{"compound": "rhombohedral Al3Ta2W", "space_group": "No. 166", "method": "SevenNet-l3i5 (machine-learned potential)", "c44 [GPa]": 75.75, "Voigt-Reuss-Hill Poisson ratio ν_VRH": 0.306, "longitudinal wave velocity of the polycrystalline aggregate [km/s]": 5.058, "transverse acoustic velocity vT in polycrystalline form [km/s]": 2.672, "ΘD (elastic) [K]": 350.9}
{"compound": "rhombohedral C6CaMgN6O6Sr", "space_group": "No. 146", "method": "MACE-MPA-0 (machine-learned potential)", "compression modulus [GPa]": 77}
{"compound": "cubic AuCa2Cu", "space_group": "No. 225", "method": "HSE", "c44 [GPa]": 19.00, "Voigt-Reuss-Hill Poisson ratio ν_VRH": 0.309, "longitudinal wave velocity of the polycrystalline aggregate [km/s]": 3.342, "transverse acoustic velocity vT in polycrystalline form [km/s]": 1.758, "ΘD (elastic) [K]": 203.2}
{"compound": "rhombohedral AlIn2N5Y2", "space_group": "No. 166", "method": "GGA-PBEsol", "static εr": 37.2}
{"compound": "orthorhombic Cu3Ni2Pt2Ru", "space_group": "No. 69", "method": "GGA-PBEsol", "longitudinal wave velocity of the polycrystalline aggregate [km/s]": 5.117, "transverse acoustic velocity vT in polycrystalline form [km/s]": 2.558, "ΘD (elastic) [K]": 369.3}
{"compound": "trigonal CoCu2InPd", "space_group": "No. 156", "method": "PET-OMat-S (machine-learned potential)", "remark": "not the ground state", "average volume per atom [Å³/atom]": 15.5}
{"compound": "tetragonal MgSbTl", "space_group": "No. 129", "method": "HSE", "calculated direct band gap [eV]": 1.265}
{"compound": "zinc-blende boron phosphide", "system": "sheared by +4.5% between the [001] and [110] axes", "method": "GGA-PBEsol", "lowest ω_opt(Γ) (< 0 if imaginary) [cm-1]": 785.9, "average high-frequency dielectric constant": 9.389, "mean phonon thermal conductivity κph at a temperature of 300 K [W/m-K]": 469.3, "Tr(κL)/3 at room temperature with zero isotopic mass variance [W/m-K]": 528.8, "polarization-averaged long-wavelength refractive index": 3.064, "measured": "unstrained BP (F-43m): thermal conductivity = 540 W/(m K), refractive index = 2.98 (single crystal, Brewster angle at 778 nm); unstrained BP (zinc-blende, F-43m): electronic permittivity = 8.2"}